Computed values

| Crystal | Symmetry | System | Method | Result | experiment |
|---|---|---|---|---|---|
| Hf4SO7 | P1 | +2% uniaxial strain along [010] | LDA | unit cell dimension a 5.083 Å; unit-cell edge length b 5.250 Å; c 5.279 Å; D_calc 10.27 g/cc; mean nearest-neighbor separation 2.093 Å; minimum first-shell distance around Hf 2.000 Å | - |
| hexagonal Ni2Si | - | - | PBEsol | unit cell dimension a 3.871 Å; c 4.914 Å; D_calc 7.577 g/cc; mean nearest-neighbor separation 2.309 Å | a = 3.805, c = 4.89 Å (Ni2In type, high-temperature θ form), density = 7.88 g/cm³ (θ, hexagonal, X-ray) |
| Pb2TiZrO6 | P4/mmm, no. 123 | - | PBE | unit cell dimension a 5.747 Å; c 4.106 Å; D_calc 7.953 g/cc; mean nearest-neighbor separation 2.173 Å | - |
| MnP-type NiSi | Pnma | -1.2% biaxial strain in the (001) plane | PBEsol | unit cell dimension a 5.057 Å; unit-cell edge length b 3.310 Å; c 5.583 Å; D_calc 6.168 g/cc; mean nearest-neighbor separation 2.256 Å; minimum first-shell distance around Ni 2.256 Å | NiSi (Pnma): a = 5.15, b = 3.35, c = 5.6 Å (powder, X-ray diffraction, on the paper's own axes); unstrained NiSi (Pnma): density = 5.93 g/cm³ |
| delta-Pd2Al3 | - | ε_biax = +3% in the (11-20) plane | PBEsol | unit cell dimension a 4.270 Å; c 5.319 Å; D_calc 5.974 g/cc; mean nearest-neighbor separation 2.563 Å; minimum first-shell distance around Pd 2.544 Å; distance from Pd to its farthest first-shell neighbor 3.016 Å | unstrained Pd2Al3 (D5_13, P-3m1): a = 4.219, c = 5.161 Å; unstrained Pd2Al3 (P-3m1): density = 6.132 g/cm³ (X-ray) |
| AgInAsI | R3m, no. 160 | ε_biax = -3% in the (11-20) plane | LDA | unit cell dimension a 4.249 Å; c 21.52 Å; D_calc 6.107 g/cc; mean nearest-neighbor separation 2.556 Å; minimum first-shell distance around As 2.458 Å; distance from As to its farthest first-shell neighbor 2.587 Å | - |
| HfMoN2 | P-3m1 | -1% biaxial strain in the (0001) plane | LDA | unit cell dimension a 2.879 Å; c 5.759 Å; D_calc 12.15 g/cc; mean nearest-neighbor separation 2.184 Å; minimum first-shell distance around Hf 2.230 Å; distance from Hf to its farthest first-shell neighbor 2.230 Å | - |
| PtRu2GaAl2 | Cmmm, no. 65 | at a pressure of 10 GPa | PBE | unit cell dimension a 4.180 Å; unit-cell edge length b 12.51 Å; c 3.058 Å; D_calc 10.82 g/cc; mean nearest-neighbor separation 2.553 Å; minimum first-shell distance around Ga 2.542 Å | - |
| MoRe | P3m1, no. 156 | at a pressure of 16 GPa | PBE | unit cell dimension a 2.737 Å; c 9.065 Å; D_calc 15.94 g/cc; mean nearest-neighbor separation 2.711 Å; minimum first-shell distance around Mo 2.737 Å; distance from Mo to its farthest first-shell neighbor 2.830 Å | - |
| NaLiCu2Se2 | P4mm, no. 99 | [001] axis strained uniaxially by +1.5% | PBEsol | unit cell dimension a 3.901 Å; c 6.881 Å; D_calc 4.995 g/cc; mean nearest-neighbor separation 2.606 Å; minimum first-shell distance around Li 2.786 Å; distance from Li to its farthest first-shell neighbor 3.345 Å | - |
| Sc2Al3BN6 | P3m1, no. 156 | - | PBE | unit cell dimension a 3.178 Å; c 15.36 Å; D_calc 3.284 g/cc; mean nearest-neighbor separation 1.860 Å | - |
| AlVAs2I2 | Amm2, no. 38 | [100] axis strained uniaxially by -3% | PBE+D3(BJ) | unit cell dimension a 11.82 Å; unit-cell edge length b 3.844 Å; c 6.440 Å; D_calc 5.465 g/cc; mean nearest-neighbor separation 2.669 Å; minimum first-shell distance around Al 2.547 Å | - |